DFT results

| crystal | symmetry | system | observed | method | remark | result |
|---|---|---|---|---|---|---|
| TlScF6 | No. 148 | - | - | PET-OMat-S (machine-learned potential) | - | lowest optical phonon at the zone centre (negative if imaginary) 79.86 cm⁻¹ |
| Zr2Ge | No. 140 | - | - | r2SCAN | - | density of states within about 0.4 eV of the Fermi level 0.486 states/eV per atom; highest zone-centre vibration of the computed cell 255.1 cm⁻¹ |
| CsRbLi2Hg2Se4 | No. 35 | - | - | AM05 | - | electron effective mass 0.35 electron masses |
| ceria (CeO2) | - | biaxially strained by -1% in the (001) plane | unstrained CeO2 (Fm-3m): thermal conductivity = 11.5 W/(m K) (ceramic, 310.9 K, bulk density 6.20 g/cm3), thermal conductivity = 12.1 W/(m K) (ceramic, 99+% pure, density 7.0 g/cm3) | PET-OMat-S+D3(BJ) (machine-learned potential) | - | mean lattice thermal conductivity at 300 K 16.95 W/(m K); lattice thermal conductivity across the c axis at 300 K 16.59 W/(m K); lattice thermal conductivity along the c axis at 300 K 17.68 W/(m K); mean lattice thermal conductivity at 300 K with a single isotope of each element 16.98 W/(m K) |
| MoPAs | No. 36 | - | - | LDA | - | formation energy -0.50 eV per atom |
| In2AlNP2 | No. 119 | - | - | PBEsol | - | formation energy -0.17 eV per atom |
| TaNb2S2Se4 | P3m1 | - | - | rVV10 | - | lowest optical phonon at the zone centre (negative if imaginary) 21.07 cm⁻¹ |
| MgInAl | No. 74 | - | - | HSE06 | - | lowest optical phonon at the zone centre (negative if imaginary) -60.47 cm⁻¹ |
| SrB2SiO6 | R-3 | on the lattice of CaB2SiO6 | - | DD-PBE0 | - | computed band gap 9.37 eV |
| CaZnSi2N4 | No. 82 | - | - | r2SCAN | - | lattice constant a 4.859 Å; lattice constant c 7.618 Å; density 4.019 g/cm³; mean distance to the nearest neighbour 1.865 Å |
| RbK2NaCl4 | No. 10 | - | - | QSGW | - | computed band gap 8.84 eV |
| LiO | No. 12 | -3.6% axial strain in the [010] direction | unstrained LiO (P63/mmc): volume = 8.37 Å³/atom (diffraction) | GAM | - | volume 9.2 Å³ per atom |
| Ba2Sb2S5 | No. 14 | - | - | r2SCAN | - | electron effective mass 0.59 electron masses |
| Ti2IrNi3 | No. 166 | - | - | r2SCAN | - | volume 13.1 Å³ per atom |
| TiTa2AlC2 | No. 194 | - | - | r2SCAN | - | volume 12.9 Å³ per atom |
| LaHfAs2 | R-3m | - | - | PBEsol | - | lowest optical phonon at the zone centre (negative if imaginary) 101.9 cm⁻¹; resistivity from phonons at 300 K (in the basal plane) 20.75 μΩ cm; resistivity from phonons at 300 K (along c) 22.37 μΩ cm; electron-phonon coupling constant λ 0.310; electrons' mean free path at 300 K 8.012 nm |
| TiIr4Pt | No. 216 | - | - | SevenNet-l3i5 (machine-learned potential) | - | lowest optical phonon at the zone centre (negative if imaginary) -159.1 cm⁻¹ |
| Sc5AuS8 | No. 216 | - | - | B1WC | - | computed band gap 1.90 eV |
| MgTaAu2 | Pmmm | - | - | HSE06 | - | transverse speed of sound in a polycrystal 1.910 km/s; elastic Debye temperature 245.8 K |
| BaMg2O3 | No. 71 | - | - | PBE0 | - | computed smallest direct gap 5.673 eV |
| InGaAs2 | P3m1 | on the lattice of InGaSb2 | Ga0.5In0.5As (alloy, F-43m): band gap = 0.72 eV (polycrystal, 300 K, direct, n = 5e16 to 2.5e18 cm-3, photoconductivity) | HSE06 | - | computed band gap 0.00 eV |
| RbNaLi2Se2 | No. 99 | - | - | PBEsol | - | elastic constant C13 15.77 GPa; elastic constant C33 27.48 GPa; elastic constant C44 8.77 GPa; Poisson's ratio (Hill average) 0.268; longitudinal speed of sound in a polycrystal 3.487 km/s; transverse speed of sound in a polycrystal 1.962 km/s |
| RbCl2F | P4/mmm | +0.5% uniaxial strain along [100] | - | PBEsol | - | computed band gap 2.26 eV |
| WZ AlAs | - | - | AlAs (F-43m): volume = 22.67 Å³/atom (diffraction) | r2SCAN | - | volume 22.9 Å³ per atom |
| K2CdGeS4 | I-4 | - | - | LDA | - | volume 25.0 Å³ per atom |
| IrAuCu2 | No. 160 | - | - | HSE06 | - | density of states within about 0.2 eV of the Fermi level 0.451 states/eV per atom; mean Fermi velocity 6.161 10⁵ m/s |
| Hf2VCN2 | No. 44 | - | - | PBEsol+DMFT | not the ground state | computed band gap 0.00 eV |
| KAlGe | No. 187 | - | - | TASK | - | electron effective mass 0.53 electron masses |
| Ca2Mg3Au | R-3m | - | - | SevenNet-l3i5 (machine-learned potential) | - | volume 25.4 Å³ per atom |
| CoIr3Ni | No. 8 | - | - | PBEsol | - | volume 12.6 Å³ per atom |
| LiCaZrAu | F-43m | - | - | PET-MAD-S 1.6 (machine-learned potential) | - | lowest optical phonon at the zone centre (negative if imaginary) 86.67 cm⁻¹ |
| SrCo2In2 | No. 139 | - | - | SevenNet-0 (machine-learned potential) | - | volume 21.6 Å³ per atom |